Computed values

* rock-salt AgCl (space group Fm-3m), +0.8% biaxial strain in the (111) plane: PBE+D3(BJ) (remark: without LO-TO splitting) highest Γ-point phonon frequency 118 1/cm; vs lab value: unstrained AgCl (Fm-3m): highest zone-centre phonon 119 cm⁻¹ (25 K, far-infrared reflection)
* Pd6ZrCaB (space group P4mm, no. 99): PET-OMat-S (machine-learned potential) lowest optical phonon frequency at Γ (imaginary shown as negative) 67.67 1/cm
* rutile vanadium dioxide (space group P4_2/mnm, no. 136): SevenNet-0 (machine-learned potential) mean atomic volume 10.4 Å³ per atom; vs lab value: volume 9.77 Å³/atom (diffraction)
* AlLi2Ti (space group Fm-3m, no. 225): PBEsol lowest optical phonon frequency at Γ (imaginary shown as negative) 240.3 1/cm
* wurtzite AlN (space group P63mc), +1.2% uniaxial strain along [11-20]: GW (G₀W₀@PBE) calculated lowest direct band-gap energy E_dir 5.398 eV; vs lab value: unstrained AlN (adamantine, P63mc): band gap 6.2 eV (300 K)
* ScNaF4 (space group R-3m), +1.6% uniaxial strain along [0001]: PET-MAD-S 1.6 (machine-learned potential) elastic strain energy 0.747 meV/atom, uniaxial stress (tension positive) 1.225 GPa
* Li2TiO3 (space group C2/c): LDA calculated energy band gap 2.45 eV
* Ga4P2AsSb (space group R3m): GFN1-xTB (tight binding) (remark: without LO-TO splitting) highest Γ-point phonon frequency 331 1/cm
* Al3P2As (space group P3m1, no. 156): r2SCAN hole effective mass (harmonic mean over directions) 0.335 m0, Voigt–Reuss–Hill shear modulus 49.36 GPa, Hill Young's modulus E_H 124.2 GPa, single-crystal elastic constant C11 160.5 GPa, single-crystal elastic constant C12 52.92 GPa
* Nb2ScAgO7 (space group I-4m2, no. 119), at 2.5 GPa: SevenNet-l3i5 (machine-learned potential) mean atomic volume 14.1 Å³ per atom
* ordered Ba0.5Sr0.5TiO3 (space group Pm, no. 6), +2.25% uniaxial strain along [010], other dimensions held: PBEsol (remark: doubtful: the cells may differ in a second way, such as a distortion that only some of them made, so their differences needn't come from the stated change) hole effective mass (harmonic mean over directions) 1.175 m0, elastic strain energy 5.742 meV/atom, uniaxial stress (tension positive) 6.565 GPa
* SnSi3 (space group P-3m1): GFN1-xTB (tight binding) mean atomic volume 24.1 Å³ per atom
* Ni5PdCoFe7 (space group P4mm, no. 99), -1.5% biaxial strain in the (001) plane: vdW-DF-C09 electronic density of states near the Fermi level (within about 0.4 eV) 0.948 states/eV per atom, spin polarisation in the vicinity of the Fermi level -17.84 %, maximum site-projected spin moment 2.582 μ_B
* AgCo3 (space group Pmmm, no. 47), on the lattice of Co3Pd: PBEsol average nearest-neighbor distance 2.379 Å, ⟨d_NN⟩ (Ag site, 12-fold coordination) 2.601 Å
* Sn2SiN4 (space group Fd-3m, no. 227): MACE-MPA-0 (machine-learned potential) bulk modulus K 196 GPa
* ordered W0.5Mo0.5O3, isolated sheet, +2.4% biaxial strain in its plane: PBEsol (remark: doubtful) avg. in-plane σ_2D (tension > 0) 4.159 N/m
* BeLiAs (space group P4/nmm, no. 129), +0.75% biaxial strain in the (110) plane: PBE static dielectric constant κ 16.4
* Si5GeN8 (space group Pm): GFN1-xTB (tight binding) calculated energy band gap 4.93 eV
* ordered PbS0.5Se0.5 (space group P4mm, no. 99): MACE-MPA-0 (machine-learned potential) (remark: doubtful: it includes the strain energy of another functional's geometry) energy relative to the P4/nmm phase 3.16 meV/atom
* magnesium orthotitanate (Mg2TiO4) (space group P-3m1, no. 164): MACE-MPA-0 (machine-learned potential) mean atomic volume 11.7 Å³ per atom
* B20 RuGe, +1% biaxial strain in the (111) plane: PBEsol elastic strain energy 3.404 meV/atom, mean biaxial stress (tension positive) 3.877 GPa
* ReMoW2S8 (space group P3m1, no. 156): PBE calculated energy band gap 0.00 eV
* TaMoPt2Se8 (space group P-6m2): r2SCAN+rVV10 mean atomic volume 21.6 Å³ per atom
* cubic lanthanum aluminate (space group Pm-3m, no. 221): r2SCAN calculated energy band gap 4.04 eV; vs lab value: LaAlO3 (R-3c): band gap 5.6 eV (single crystal, optical measurement)
* beta-MgPd3 (space group Pm-3m): LDA heat of formation -0.48 eV atom⁻¹
* HgPbSSe (space group Pmm2, no. 25): r2SCAN heat of formation -0.29 eV atom⁻¹
* PtVS2Se2 (space group P2/m, no. 10): PBE+D3(BJ) magnetic moment per atom 0.19 μ_B/atom
* In2Al3P2As3 (space group Imm2): revPBE+D3(BJ) heat of formation -0.30 eV atom⁻¹
* ReRh (space group P4/mmm): LDA electronic density of states near the Fermi level (within about 0.2 eV) 0.963 states/eV per atom, Fermi velocity averaged over the Fermi surface 5.074 10⁵ m/s
* cobalt(II) fluoride (CoF2) (space group P4_2/mnm, no. 136), +1.6% biaxial strain in the (001) plane, other dimensions held: LDA lowest optical phonon frequency at Γ (imaginary shown as negative) 65.69 1/cm
* cristobalite-type BPO4 (space group I-4), -0.5% uniaxial strain along [110]: PBE calculated lowest direct band-gap energy E_dir 7.403 eV
* Al3NO3 (space group R-3m, no. 166): LDA mean atomic volume 8.9 Å³ per atom